First-principles data

Formula; Symmetry; System; Method; Remark; Result; measured
Cd2MgZnSe4; P2221; -; DFT-PBEsol; -; formation energy -0.7 eV per atom; -
BaSrZrTiO6; Pmm2; +4.5% biaxial strain in the (001) plane, other dimensions held; HSEsol; -; computed band gap 3.7 eV; -
Sc2YN3; P-3m1; -; DFT (LDA); -; formation energy -2.3 eV per atom; -
MoTiV2O8; Cm; -; DFT-PBEsol; -; "density of states within about 0.4 eV of the Fermi level 0.486 states/eV per atom; spin polarisation near the Fermi level 52.53 %; largest spin moment on one atom 0.932 μB"; -
V2AlC MAX phase; -; -; DFT-PBE; -; density of states within about 0.2 eV of the Fermi level 0.577 states/eV per atom; -
YPtSb; F-43m; -; r2SCAN+SOC; -; volume 24 Å³ per atom; volume 23.05 Å³/atom (diffraction)
SrPbTi2O6; Pmm2; -; DFT-PBEsol; -; "density 6.646 g/cm³; mean distance to the nearest neighbour 2.027 Å; lattice constant a 3.895 Å; lattice constant b 7.802 Å; lattice constant c 4.000 Å; mean distance from the Sr site to its 12 nearest neighbours 2.761 Å"; -
Fe4Co3Ni; P4/mmm; -; PW91; doubtful: it includes the strain energy of another functional's geometry; formation energy 0.0 eV per atom; -
Zn2SSe; R3m; +1.5% uniaxial strain along [1-100]; DFT-PBE; -; volume 22 Å³ per atom; -
ordered Ga0.5Al0.5P; P3m1; +1.6% uniaxial strain along [0001]; DFT-PBE; -; hole mass (harmonic mean over directions) 0.304 m_e; -
V2O2Se; I4_1md; at 3 GPa; DFT-PBEsol; -; "lattice constant a 5.513 Å; lattice constant c 8.751 Å; density 5.316 g/cm³; mean distance to the nearest neighbour 1.978 Å; shortest distance from V to its first shell of neighbours 1.874 Å; longest distance from V to its first shell of neighbours 1.877 Å"; -
CdSn2CuO4; P4mm; at 3 GPa; rev-vdW-DF2; -; "lattice constant a 3.860 Å; lattice constant c 8.107 Å; density 6.562 g/cm³; mean distance to the nearest neighbour 2.124 Å; shortest distance from O to its first shell of neighbours 1.950 Å; longest distance from O to its first shell of neighbours 2.311 Å"; -
α-ZrNI; Pmmn; -; PBE+D3(BJ); -; "lattice constant a 3.734 Å; lattice constant b 4.101 Å; lattice constant c 9.367 Å; density 5.375 g/cm³; mean distance to the nearest neighbour 2.414 Å"; a = 4.114, b = 3.724, c = 9.431 Å (on the paper's own axes), density 5.31 g/cm³ (FeOCl type, X-ray density, X-ray powder diffraction)
Ga6AlSb7; R3m; -; PET-MAD-S 1.6 (machine-learned potential); -; volume 29 Å³ per atom; -
WSiC2; P6_3mc; -; DFT-PBE; -; density of states within about 0.2 eV of the Fermi level 0.354 states/eV per atom; -
SrPbZr2O6; P4/mmm; -; DFT (LDA); doubtful: it includes the strain energy of another functional's geometry; formation energy -3.2 eV per atom; -